{"formula": "matlockite-type BaClF", "sg": "P4/nmm", "xc": "r2SCAN+rVV10", "elastic constant C33 [GPa]": 70.1, "elastic constant C44 [GPa]": 22.1, "elastic constant C66 [GPa]": 27.0, "experiment": "C33 = 65.6 GPa (sound velocities), C44 = 20.4 GPa (sound velocities), C66 = 23.8 GPa (sound velocities)"}
{"formula": "LiYF4", "sg": "I41/a", "xc": "B3LYP", "highest phonon at Γ with LO-TO splitting [cm⁻¹]": 567}
{"formula": "tetragonal zinc fluoride", "xc": "B3LYP", "bulk modulus [GPa]": 104, "experiment": "bulk modulus = 105.2 GPa (adiabatic)"}
{"formula": "orthorhombic lithium metagermanate", "sg": "Cmc21", "case": "structure from r2SCAN relaxation", "xc": "r2SCAN with independent particles and G0W0's gap, where absorption reaches 1 per μm", "calculated optical gap [eV]": 7.13, "experiment": "optical gap = 6.0 eV"}
{"formula": "argyrodite (Ag8GeS6)", "xc": "OFR2", "remark": "it relaxed far from the starting structure", "calculated least direct gap [eV]": 0.69, "experiment": "band gap = 1.4 eV (single crystal)"}
{"formula": "rock-salt lanthanum monotelluride", "xc": "vdW-DF-cx", "energy of formation [eV/atom]": -1.6, "experiment": "formation enthalpy = -279.2 kJ/mol (298 K, Knudsen effusion mass spectrometry)"}
{"formula": "orthorhombic barium carbonate", "sg": "Pnma", "xc": "DFT (PBEsol)", "lattice constant a [Å]": 6.370, "lattice constant b [Å]": 5.287, "experiment": "a = 6.434, b = 5.315, c = 8.904 Å (diffraction, on the paper's own axes)"}
{"formula": "Heusler Mn2VGa", "sg": "Fm-3m", "xc": "SCAN", "volume [Å³/atom]": 14, "experiment": "volume = 14.15 Å³/atom (diffraction)"}
{"formula": "Ba4Ru3O10", "sg": "Cmce", "xc": "HSE06+D3", "calculated least direct gap [eV]": 1.66}
{"formula": "cubic CeIr2", "sg": "Fd-3m", "xc": "DFT (PBEsol)", "lattice constant a [Å]": 7.527, "experiment": "a = 7.581 Å (single crystal, single-crystal X-ray diffraction)"}
{"formula": "tenorite (cupric oxide)", "xc": "DFT (PBEsol)", "energy of formation [eV/atom]": -0.6, "experiment": "formation enthalpy = -155 kJ/mol (monoclinic, 298 K)"}
{"formula": "CsLiSO4", "sg": "Pnma", "xc": "vdW-DF-cx", "energy of formation [eV/atom]": -2.0}